crystal & space group & system & experiment & method & result \\
\hline
sodium hexafluorophosphate & Fm$\bar{3}$m & - & - & rSCAN & computed smallest direct gap 8.356 eV \\
aluminum antimonide & - & - & volume = 28.86 Å³/atom (diffraction) & rev-vdW-DF2 & volume 29.9 Å³ per atom \\
chromium monoboride & I4$_{1}$/amd & on the lattice of WB & - & PBEsol & mean distance to the nearest neighbour 2.083 Å; mean distance from the Cr site to its 7 nearest neighbours 2.335 Å \\
ordered Al$_{0.75}$Ga$_{0.25}$As & P$\bar{4}$3m & - & - & PBEsol & formation energy -0.40 eV per atom \\